Formula, Space group, Case, Method, Remark, Result, observed
Au3Ga, Pnma, -, DFT (PBEsol), -, calculated Eg 0.0 eV, -
C16H28N2O2Zn, C2, -, rVV10, -, formation energy -0.3 eV/atom, -
L12 AlNi3, -, -0.8% strain applied along the [111] axis, EAM (force field), -, ΔE vs. the undeformed cell 0.708 meV atom⁻¹; uniaxial stress (tension positive) -2.576 GPa, -
La6SiC2I6, C2/m, -, HSE06+D3(BJ), -, calculated minimum direct energy gap 0.897 eV, -
La3YLu2O9, P3m1, +1% uniaxial strain along [0001], MS-PBEl, -, calculated minimum direct energy gap 4.245 eV, -
Hf2P3, Cmcm, -, MS-PBEl, -, volume 18 Å³ per atom, -
W, Im-3m, -, PET-OMat-S (machine-learned potential), -, isotropic shear modulus μ (Hill approximation) 141.7 GPa; modulus of elasticity (Hill average) 366.2 GPa; elastic stiffness constant C11 490.4 GPa; elastic stiffness constant C12 194.3 GPa; elastic stiffness constant C44 137.7 GPa; Poisson's ratio (Hill) 0.292, "shear modulus 150 GPa (approximate), Young's modulus 410 GPa (wire), C11 513 GPa (single crystal), C12 198 GPa (bcc, single crystal, 298 K), C44 151 GPa (bcc, single crystal, 298 K), Poisson's ratio 0.28 (bcc)"
NaLaSn2O6, P4/mmm, -, MACE-MPA-0 (machine-learned potential), without LO-TO splitting, highest phonon wavenumber at q = 0 (without LO–TO splitting) 732 1/cm, -
Mn4GaAlN2, P-6m2, -, PET-OMat-S (machine-learned potential), -, bulk modulus B0 151 GPa, -
beta-CrPO4, -, AFM stacking of FM (010) layers, optB88-vdW, -, largest local magnetic moment (spin contribution) 2.753 μB, "CrPO4 (Cmcm): ordered moment 2.55 μB (for Cr, give or take 0.1, at 5 K, by neutron diffraction, on a powder)"
Co3ReHf2, P63/mmc, -, PET-OMat-S (machine-learned potential), without LO-TO splitting, highest phonon wavenumber at q = 0 (without LO–TO splitting) 294 1/cm, -
Pd2BaS4, P21/m, "biaxial ε∥ = +1.6%, (001) plane", GW (G₀W₀@PBE), -, calculated Eg 1.6 eV, -
NbInO4, Cc, -, r2SCAN+rVV10, -, calculated Eg 3.2 eV, -
InGaAs2, P3m1, -, r2SCAN meta-GGA, -, lowest ω_opt(Γ) (< 0 if imaginary) 46.03 1/cm, -
wurtzite InSb, P63mc, -1.2% uniaxial strain along [0001], HSE06 hybrid DFT, -, volume 35 Å³ per atom, unstrained InSb (F-43m): volume 33.85 Å³/atom (diffraction)
GaZn2AgS4, Ama2, -, DFT-LDA, doubtful: it includes the strain energy of another functional's geometry, energy relative to the ordered I-42m structure 39.17 meV atom⁻¹, -